Simulation summary

* hcp Ta (P63/mmc): DFT (PBE) atomic volume 18.6 Å³/atom [expt.: Ta (P-421m): volume 18.41 Å³/atom (diffraction)]
* AgCl (F-43m), +3% uniaxial strain along [110]: DFT (PBE) (remark: without LO-TO splitting) highest phonon wavenumber at q = 0 (without LO–TO splitting) 127 cm⁻¹ [expt.: unstrained AgCl (Fm-3m): highest zone-centre phonon 119 cm⁻¹ (25 K, far-infrared reflection)]
* gallium indium oxide (GaInO3) (R3c, no. 161), +3% biaxial strain in the (0001) plane, other dimensions held: WC me* 0.13 m_0
* intermetallic Ag2CuSn (C2/m, no. 12), at 0.5 GPa: DFT (PBE) DOS within ~0.2 eV of EF 0.280 states/eV per atom, Fermi-surface average of vF 9.429 10⁵ m/s
* intermetallic WNi (P4/mmm, no. 123): DFT (PBEsol) Debye characteristic temperature from elastic data 387.9 K
* H4 Mg1 O4 Zn1 (P2/m, no. 10): r2SCAN+D3(BJ) (remark: doubtful: it includes the strain energy of another functional's geometry) E_f -1.61 eV per atom
* yttrium scandium gallium nitride (Y3Sc2GaN6) (P3m1, no. 156), +1.6% biaxial strain in the (11-20) plane: DFT (PBEsol) atomic volume 12.7 Å³/atom
* hafnium tin oxide (HfSn3O8) (P-4m2, no. 115): DFT (PBEsol) me* 0.21 m_0
* intermetallic PdNi (Pmmn, no. 59), spins ferromagnetic: DFT-LDA DOS within ~0.4 eV of EF 1.520 states/eV per atom, spin polarization near the Fermi level -50.98 %, largest local spin magnetic moment μ_spin 0.742 μB
* Bi4 Sb2 Te9 (C2/m, no. 12), -4.5% uniaxial strain along [010]: B3LYP computed direct band gap 0.572 eV
* molybdenum cobalt boride (MoCo2B4) (Immm, no. 71), -3% uniaxial strain along [001], other dimensions held: DFT-LDA DOS within ~0.2 eV of EF 0.261 states/eV per atom, energy relative to the unstrained structure 16.05 meV per atom, uniaxial stress (tension positive) -22.67 GPa
* PdF2-type magnesium fluoride: GLLB-SC computed direct band gap 12.29 eV [expt.: MgF2 (P42/mnm): band gap 12.2 eV]
* rock-salt yttrium nitride, -3% uniaxial strain along [110]: DFT (PBEsol) energy relative to the unstrained structure 12.99 meV per atom, uniaxial stress (tension positive) -9.783 GPa
* ReSTe (P-6m2), at 6 GPa: DFT (PBE) DOS within ~0.2 eV of EF 0.711 states/eV per atom, spin polarization near the Fermi level 17.00 %, largest local spin magnetic moment μ_spin 0.456 μB
* gadolinium erbium vanadium oxide (GdErV2O8) (I-4m2, no. 119), +3.6% shear strain between [110] and [001]: CHGNet 0.3.0 (machine-learned potential) energy relative to the unstrained structure 1.608 meV per atom, shear stress σs 1.009 GPa
* ordered ZrS1.5Se0.5 (P3m1, no. 156): DFT-LDA (remark: without LO-TO splitting) highest phonon wavenumber at q = 0 (without LO–TO splitting) 339 cm⁻¹
* Ge1 Ir3 Pd1 Si3 (Pm, no. 6): revPBE E_f -0.58 eV per atom
* fcc cobalt monohydride: DFT (r2SCAN) (remark: without LO-TO splitting) highest phonon wavenumber at q = 0 (without LO–TO splitting) 677 cm⁻¹
* O8 Si3 Ti1 (C2/m, no. 12): DFT (PBE) (remark: doubtful) me* 2.51 m_0
* InAlGa2O6 (Cm): MACE-MPA-0 (machine-learned potential) E_f -2.14 eV per atom
* intermetallic TiNbRu2 (P4/mmm, no. 123): MACE-MPA-0 (machine-learned potential) elastic tensor component C44 63.34 GPa, Poisson's ratio (Voigt–Reuss–Hill average) 0.392, polycrystalline P-wave velocity 5.379 km/s, transverse wave speed cT in a polycrystalline solid 2.271 km/s, Debye characteristic temperature from elastic data 307.9 K
* sodium lead tin oxide (Na2PbSnO4) (P-6m2, no. 187), at 5 GPa: DFT (PBE) dilatation ΔV/V -6.738 %
* ordered Sn0.25Si0.75O2 (P2/m, no. 10), +0.8% biaxial strain in the (001) plane: DFT (PBEsol) cell parameter a 4.344 angstrom, lattice constant b 2.839 angstrom, c 8.705 angstrom, calculated density 5.119 g/cm³, avg. NN distance rNN 1.813 angstrom, smallest first-neighbour distance of silicon 1.783 angstrom
* Ag2 S3 Sb2 Te3 (Cm, no. 8): PBE+D3(BJ) (remark: doubtful: it includes the strain energy of another functional's geometry) E_f 0.03 eV per atom